orthorhombic Te3MoO12 in Pmm2
functional: CHGNet 0.3.0 (machine-learned potential)
remark: without LO-TO splitting
highest optical phonon frequency at Γ: 879 cm⁻¹

tetragonal ordered Ge0.5Si0.5O2 in I4_1md, +1% biaxial strain in the (001) plane, other dimensions held
functional: CHGNet 0.3.0 (machine-learned potential)
strain energy per atom: 2.467 meV/atom
half-trace of the in-plane stress tensor (compression negative): 4.303 GPa

monoclinic ordered Ta1.5Nb1.5Br8 in Cm, +0.5% biaxial strain in the (001) plane
functional: PBE+D3(BJ)
strain energy per atom: 0.420 meV/atom
half-trace of the in-plane stress tensor (compression negative): 0.620 GPa

tetragonal WSe3 in P-42_1m
functional: DFT-PBE
formation energy per atom: 0.0 eV/atom

trigonal ordered GaTe0.5Se0.5 in P3m1, +1.6% biaxial strain in the (0001) plane, other dimensions held
functional: r²SCAN+D3(BJ)
theoretical smallest direct gap: 0.553 eV
experiment: GaTe0.5Se0.5 (alloy, monoclinic, C2/m): band gap = 1.8 eV (nanostructure, photoluminescence)

rhombohedral InGaZnO4 in R3m
functional: DFT-PBE
a-axis length: 3.361 angstrom
c lattice constant: 26.15 angstrom
theoretical density: 6.114 g cm⁻³
average nearest-neighbour interatomic distance: 2.012 angstrom
experiment: InGaZnO4 (R-3m): density = 6.1 g/cm³ (single crystal, epitaxial film, X-ray reflectivity)

epsilon-FeSi in P213, at 2 GPa
functional: DFT-HSE06
remark: doubtful: the step to a band edge, which was taken from another method's bands, may not hold here
theoretical smallest direct gap: 1.420 eV
experiment: FeSi (cubic FeSi (B20), P213) at ambient pressure: smallest direct gap = 0.07 eV (single crystal, 7 K, spectroscopic ellipsometry)

Pb2PTaO6 in Amm2
functional: HSE06@PBE
theoretical smallest direct gap: 2.800 eV

GaP in R-3m, +3.6% biaxial strain in the (0001) plane
functional: DFT-PBEsol
volume per atom: 21 Å³ per atom
experiment: unstrained GaP (F-43m): volume = 20.24 Å³/atom (diffraction)

monoclinic InHgAsS3 in Cc
functional: DFT-PBE
a-axis length: 7.056 angstrom
length of lattice vector b: 11.73 angstrom
c lattice constant: 8.226 angstrom
theoretical density: 5.069 g cm⁻³
average nearest-neighbour interatomic distance: 2.430 angstrom
β (conventional cell): 110.6 °

WC in P-6m2, on the lattice of NbC
functional: WC
theoretical energy band gap: 0.0 eV
experiment: unstrained WC (P-6m2): band gap = 0 eV (a metal, no gap)

Cd2AsCl in P3m1
functional: PBE+D3(BJ)
lowest zone-centre optic mode frequency (negative when imaginary): 25.86 cm⁻¹

TiO2 in P42/nmc
functional: SevenNet-0 (machine-learned potential)
remark: doubtful: the cell is unstable against strain in DFT
c11: 223.9 GPa
c12: 299.2 GPa
c13: 48.68 GPa
c33: 84.35 GPa
c44: -55.02 GPa

cubic Pb2NiWO6 in Fm-3m
functional: DFT-r2SCAN
remark: doubtful
hole effective mass (harmonic mean over directions): 0.712 m0

trigonal MgCd3Zn2S6 in P3m1, -2% biaxial strain in the (0001) plane
functional: DFT-PBE
a-axis length: 3.963 angstrom
c lattice constant: 20.25 angstrom
theoretical density: 4.128 g cm⁻³
average nearest-neighbour interatomic distance: 2.422 angstrom
shortest Zn–X distance (X in the first shell): 2.343 angstrom
longest Zn–X distance (X = first-shell neighbor): 2.405 angstrom

monoclinic InGa5P3As3 in Cm, -2.25% biaxial strain in the (001) plane, other dimensions held
functional: PBEsol+D3(BJ)
conduction-band effective mass: 0.13 m0

rhombohedral ordered Mg0.5Zn0.5Si0.5Ge0.5O3 in R3, -0.5% uniaxial strain along [0001]
functional: RPBE
conduction-band effective mass: 0.33 m0

hexagonal WSiC2 in P6_3mc, -1.5% uniaxial strain along [0001]
functional: MACE-MPA-0 (machine-learned potential)
strain energy per atom: 1.281 meV/atom
uniaxial stress σ (positive in tension): -2.248 GPa

Sc3In2Ga3 in P-6m2
functional: DFT (LDA)
electronic DOS in a window of about ±0.2 eV centered on the Fermi energy: 0.849 states/eV per atom

cubic W3Ag in Pm-3m
functional: DFT-PBEsol
theoretical energy band gap: 0.0 eV

tetragonal Ba2ZrPbO6 in P4/mmm, +3% uniaxial strain along [001]
functional: PET-OMAD-S+D3(BJ) (machine-learned potential)
strain energy per atom: 9.068 meV/atom
uniaxial stress σ (positive in tension): 6.249 GPa

Sb2Se2Te, two-dimensional crystal, +1.5% uniaxial strain in its plane, at right angles to a shortest lattice vector
functional: r²SCAN+D4
ionization potential: 5.7 eV

trigonal CdCu2O3 in P3m1, -0.8% biaxial strain in the (0001) plane
functional: DFT-PBEsol
magnetic moment: 0.1 μB/atom

rhombohedral TiCrCo2Sb2 in R3m, +0.5% uniaxial strain along [11-20]
functional: DFT-PBEsol
electronic DOS in a window of about ±0.2 eV centered on the Fermi energy: 0.559 states/eV per atom
spin polarisation of the electronic states near the Fermi level: 99.95 %
max. atomic spin moment m_s: 2.437 Bohr magnetons
strain energy per atom: 0.212 meV/atom
uniaxial stress σ (positive in tension): 0.871 GPa